Calculated properties

crystal	symmetry	system	experiment	theory	remark	result
trigonal V$_5$HfCN$_5$	#156	-3.6% biaxial strain in the (0001) plane	-	r2SCAN meta-GGA	-	computed electronic band gap 0.00 eV
orthorhombic Hf$_3$Sn$_3$N$_8$	#44	on the lattice of Sn3Ge3N8	-	DFT (PBEsol)	-	mean nearest-neighbour distance 2.015 Å; average distance from the Hf site to its first coordination shell 2.072 Å
tetragonal AlScN$_2$	#123	+1.6% biaxial strain in the (100) plane	-	DFT (PBEsol)	-	lowest Γ-point phonon frequency excluding acoustic modes (imaginary reported as negative) 90.61 cm⁻¹
tetragonal MoSiC$_2$	#115	-	-	DFT (PBEsol)	-	cell volume per atom 11.6 Å3/atom
orthorhombic Cu$_3$LaBa$_2$O$_7$	#47	+3% biaxial strain in the (001) plane, other dimensions held	-	DFT (PBE)	doubtful	near-Fermi-level density of states (DOS, window half-width ≈ 0.4 eV) 0.423 states/eV per atom
tetragonal SnZnO$_2$	#99	-	-	PBE+D3(BJ)	without LO-TO splitting	ω$_{max}$(Γ) 518 cm⁻¹
SnSi3O8	C2/m	-	-	SevenNet-l3i5+D3(BJ) (machine-learned potential)	-	cell volume per atom 8.9 Å3/atom
TaNbMn2Ru4	R-3m	-3% biaxial strain in the (0001) plane, other dimensions held	-	DFT (PBE)	-	mean nearest-neighbour distance 2.610 Å; distance from ruthenium to the closest atom in its first coordination shell 2.608 Å; largest Ru–ligand distance in the first coordination shell 2.688 Å
tetragonal Na$_2$Rb$_3$Br$_5$	#139	+4.5% biaxial strain in the (001) plane	-	DFT (PBE)	-	computed direct gap E$_g$,dir 3.677 eV
NbZrN2	P4/mmm	-	-	DFT (PBEsol)	without LO-TO splitting	ω$_{max}$(Γ) 533 cm⁻¹
trigonal ZnCdS$_2$	#156	-	-	PET-MAD-S 1.6 (machine-learned potential)	-	cell volume per atom 22.4 Å3/atom
orthorhombic MoW$_2$Si$_6$	#21	at 10 GPa	-	DFT (PBEsol)	-	unit-cell parameter a 4.512 Å; lattice parameter b 7.824 Å; unit cell dimension c 6.514 Å; mass density 9.128 g/cm³; mean nearest-neighbour distance 2.524 Å; distance from tungsten to the closest atom in its first coordination shell 2.540 Å
MoWO6	P4mm	-1.2% biaxial strain in the (110) plane	-	HSE06@PBE	doubtful: the cells may differ in a second way, such as a distortion that only some of them made, so their differences needn't come from the stated change	computed electronic band gap 1.49 eV
hexagonal Pd$_2$La	#191	-	-	DFT (PBEsol)	-	unit-cell parameter a 4.483 Å; unit cell dimension c 3.740 Å; mass density 8.971 g/cm³; mean nearest-neighbour distance 2.790 Å; distance from lanthanum to the closest atom in its first coordination shell 3.193 Å; largest La–ligand distance in the first coordination shell 3.193 Å
rhombohedral GaScN$_2$	#166	on the lattice of ScAlN2	-	rev-vdW-DF2	without LO-TO splitting	ω$_{max}$(Γ) 681 cm⁻¹
In2PBr	-	sheet, +1.2% biaxial strain in its plane	-	HSE06@PBE	doubtful: the k-points may have missed a band edge, or a crossing of bands	ionization energy 5.84 eV
trigonal Cr$_2$NbCN$_2$	#156	-	-	SevenNet-0 (machine-learned potential)	without LO-TO splitting	ω$_{max}$(Γ) 711 cm⁻¹
LiCrRu2	Fm-3m	+1% biaxial strain in the (001) plane, other dimensions held	-	DFT (PBE)	-	near-Fermi-level density of states (DOS, window half-width ≈ 0.2 eV) 0.838 states/eV per atom; Fermi-surface average of v$_F$ 3.389 10⁵ m/s; total energy per atom referenced to zero strain 3.283 meV atom⁻¹; mean in-plane stress σ$_∥$ (positive = tensile) 4.423 GPa
triclinic MnAgAsO$_4$	#2	-	-	PBE+U	-	cell volume per atom 14.2 Å3/atom
monoclinic Ge$_2$OF$_2$	#12	-1.5% biaxial strain in the (001) plane	-	r2SCAN+rVV10	doubtful: two programs disagree under rev-vdW-DF2	lattice parameter b 7.556 Å; mean nearest-neighbour distance 1.914 Å; largest Ge–ligand distance in the first coordination shell 1.931 Å
GaAl$_2$In$_3$Se$_6$	-	isolated sheet	-	HSE06@PBE	doubtful	electron affinity 3.93 eV
InN	F-43m	-	InN (P63mc): nanoindentation hardness 8.8 GPa (295 K, nanoindentation on the basal faces), Debye temperature 660 K (calorimetric, fit over narrow temperature range, heat capacity Debye fit)	GFN1-xTB (tight binding)	-	estimated Vickers hardness (empirical correlation) 4.657 GPa; aggregate compressional wave velocity V$_P$ 4.393 km s⁻¹; speed of sound (shear waves, polycrystal) 2.240 km s⁻¹; Debye temperature (elastic) 288.4 K
monoclinic InScYN$_3$	#8	+4.5% shear strain between [001] and [010]	-	r2SCAN meta-GGA	-	harmonic mean of the directional hole effective masses 0.482 m_0; total energy per atom referenced to zero strain 9.945 meV atom⁻¹; shear stress 5.437 GPa
Y3Sc2Al2N7	R3m	-	-	r2SCAN meta-GGA	-	average electron effective mass 0.32 m_0
rutile SnO$_2$	#136	+2.4% biaxial strain in the (110) plane	SnO2 (P42/mnm): band gap 3.5 eV (n-type electrode)	GW (G0W0 from PBE)	-	computed direct gap E$_g$,dir 1.616 eV
hexagonal Sn$_2$CoLi$_6$	#189	on the lattice of Li6CoBi2	-	DFT-LDA	-	spin polarization P close to the Fermi level -59.96 %; largest atomic spin magnetic moment 1.296 Bohr magnetons
tetragonal Ta	#136	+1% biaxial strain in the (001) plane, other dimensions held	-	DFT (PBE)	-	mean nearest-neighbour distance 2.753 Å; distance from tantalum to the closest atom in its first coordination shell 2.664 Å; largest Ta–ligand distance in the first coordination shell 3.401 Å
orthorhombic TiHfSr$_2$O$_6$	#38	+4.5% shear strain between [001] and [100]	-	SevenNet-0 (machine-learned potential)	-	total energy per atom referenced to zero strain 6.293 meV atom⁻¹; shear stress 3.368 GPa
Ga$_6$Te$_3$Se$_2$S	-	isolated sheet	-	DFT (PBE)	-	unit-cell parameter a 6.842 Å; mean nearest-neighbour distance 2.516 Å; distance between the outermost atomic planes 4.955 Å; distance from tellurium to the closest atom in its first coordination shell 2.652 Å; largest Te–ligand distance in the first coordination shell 2.653 Å
SnZrS$_4$	-	isolated sheet, +2.4% uniaxial strain in its plane, at right angles to a shortest lattice vector, other dimensions held	-	DFT (PBEsol)	-	ionization energy 6.52 eV
hexagonal ZrCo$_6$SiGe$_5$	#183	+3% biaxial strain in the (0001) plane, other dimensions held	-	DFT-LDA	doubtful: the average over energy may be far from the value at the Fermi level itself, and can even change the other way	near-Fermi-level density of states (DOS, window half-width ≈ 0.4 eV) 0.778 states/eV per atom
tetragonal CuNiIr$_2$	#139	-	-	DFT (PBE)	-	near-Fermi-level density of states (DOS, window half-width ≈ 0.2 eV) 1.474 states/eV per atom; Fermi-surface average of v$_F$ 2.706 10⁵ m/s; free-carrier plasma energy averaged over all directions 5.277 eV; in-plane Drude plasma frequency 5.601 eV; c-axis Drude plasma frequency 4.561 eV; direction-averaged ρλ 5.937 10⁻¹⁶ Ω m²